Crystal, Space group, System, Theory, Volume [Å³ per atom], lab value
bcc tin, "Im-3m, #229", -, r2SCAN, 26.9, "Sn (I41/amd): volume 27.06 Å³/atom (298 K, diffraction)"
rhombohedral barium titanate, "R3m, #160", -, PW91, 13.4, volume 12.84 Å³/atom (diffraction)
cubic boron arsenide, "F-43m, #216", +0.8% (111) biaxial strain, PBEsol, 13.7, unstrained BAs (F-43m): volume 13.63 Å³/atom (diffraction)
B2 rhodium aluminide, "Pm-3m, #221", -, PET-OMat-S (machine-learned potential), 13.5, -
B2 ScAg, "Pm-3m, #221", -, PBEsol, 19.4, volume 19.86 Å³/atom (diffraction)
B2 RuGa, -, -1% (110) biaxial strain, LDA, 13.0, unstrained RuGa (Pm-3m): volume 13.64 Å³/atom (diffraction)
InGaN₂, "P3m1, #156", -2% (0001) biaxial strain, GFN1-xTB (tight binding), 14.6, -
zinc-blende AlAs, F-43m, -, LDA, 22.4, volume 22.67 Å³/atom (diffraction)
RuOsAl2, P4/mmm, -, LAK, 13.6, -
AlIn₂N₂P, "I-4m2, #119", -, r2SCAN, 16.2, -
HfTaNb₂N₄, "P-6m2, #187", -, r2SCAN, 10.8, -
epsilon-hafnium dihydride, "I4/mmm, #139", -, PBEsol, 8.4, volume 8.79 Å³/atom (diffraction)
rock-salt silicon carbide, "Fm-3m, #225", -, RPBE, 8.5, "SiC (24-layer polytype, R3m): volume 10.37 Å³/atom (diffraction)"
LaGa2, P6/mmm, -, PBEsol, 23.1, volume 23.79 Å³/atom (diffraction)
B1 scandium antimonide, -, -, PBEsol, 24.4, volume 24.87 Å³/atom (diffraction)
HfNb₃C₄, "Pm-3m, #221", -, PET-OMAD-S (machine-learned potential), 11.3, -
CaNiCl₃, "Pm-3m, #221", -, PBE, 20.8, -
ScGaN₂, "R-3m, #166", at a pressure of 4 GPa, PBEsol, 10.1, -
MgZnO₂, "P-4m2, #115", +2% (100) biaxial strain, SCAN, 12.0, -
Zr2TiB6, R-3m, -, PBE, 9.8, -
BeCdSSe, P3m1, -2.4% biaxial strain in the (0001) plane, PBEsol, 19.8, -
NbRuNiSi2, I-4m2, -, LDA, 13.4, -
Cu, Fm-3m, -, PBE, 11.9, volume 11.83 Å³/atom (diffraction)
hcp lithium, -, -, PW91, 20.3, "volume 21.34 Å³/atom (78 K, diffraction)"